Simulation summary

At the r2SCAN+rVV10 level, NiZrSnS3 [P21/m] shows a V/N of 20.2 Å³ per atom.
At the r2SCAN level, a substitutionally disordered alloy of V1.5Ti0.5GeC [No. 194] shows a V/N of 12.1 Å³ per atom.
At the r2SCAN+U level, a substitutionally disordered alloy of Sr6YMn0.75Sc0.25(BO3)6 [No. 2] shows a V/N of 12.4 Å³ per atom.
At the r2SCAN level, a substitutionally disordered alloy of GdSc0.375Ga0.625O3 [No. 62] shows a V/N of 11.7 Å³ per atom.
Experimentally, La2O2S (P-3m1) has a volume of 19.70 Å³/atom (diffraction). According to r2SCAN, hexagonal La2O2S [P-3m1] has a V/N of 19.9 Å³ per atom.
According to r2SCAN+U, a substitutionally disordered alloy of Al1.25V0.75O3 [No. 15] has a V/N of 9.1 Å³ per atom.
At the r2SCAN level, a substitutionally disordered alloy of Sc2.5Y2.5Ge3 [No. 193] shows a V/N of 22.7 Å³ per atom.
At the r2SCAN+rVV10 level, LaPuO2Br2 [No. 99] shows a V/N of 20.7 Å³ per atom.
At the r2SCAN level, a substitutionally disordered alloy of Sc1.8Lu0.2Si2O7 [No. 12] shows a V/N of 11.6 Å³ per atom.
At the r2SCAN level, a substitutionally disordered alloy of Nb2.25Ni0.75P [No. 82] shows a V/N of 15.2 Å³ per atom.
Experimentally, CaAl2O4 (P21/c) has a volume of 12.76 Å³/atom (diffraction). According to r2SCAN, CaAl2O4 [P21/c] has a V/N of 12.5 Å³ per atom.
At the r2SCAN+rVV10 level, a substitutionally disordered alloy of Mg0.891Pb0.109S [No. 225] shows a V/N of 18.5 Å³ per atom.
At the r2SCAN level, a substitutionally disordered alloy of Sr0.875Ba0.125Cu2O2 [No. 141] shows a V/N of 14.8 Å³ per atom.
At the r2SCAN+rVV10 level, NpOAt [No. 129] shows a V/N of 26.1 Å³ per atom.
At the r2SCAN level, a random alloy of GdAl0.25Sc0.75O3 [Pnma] shows a V/N of 12.0 Å³ per atom.
According to r2SCAN+rVV10, a substitutionally disordered alloy of Mo0.25In0.75P [No. 216] has a V/N of 24.2 Å³ per atom.